Volume, by material and method

SiO2 (P1): calculated: PET-OMat-S (machine-learned potential) 17.51 Å³/atom; PW91 17.35 Å³/atom; PET-MAD-S 1.6+D3(BJ) (machine-learned potential) 16.88 Å³/atom; Tersoff (force field) 18.65 Å³/atom; GGA-PBE 17.4 Å³/atom; MACE-MPA-0 (machine-learned potential) 17.54 Å³/atom; r²SCAN 17.06 Å³/atom; HSE 17.13 Å³/atom | expt.: 14.74 Å³/atom (diffraction)
Rb2EuGaSi4O12 (C2/c): calculated: r²SCAN 15.52 Å³/atom | expt.: 15.45 Å³/atom (293 K, diffraction)
(C8H12N2)(C2H2O4) (P-1): calculated: r2SCAN+rVV10 8.34 Å³/atom | expt.: 8.88 Å³/atom (100 K, diffraction); 8.90 Å³/atom (100 K, diffraction)
C5H5BrN2 (P21/c): calculated: r2SCAN+rVV10 10.83 Å³/atom | expt.: 11.45 Å³/atom (diffraction); 11.37 Å³/atom (173 K, diffraction)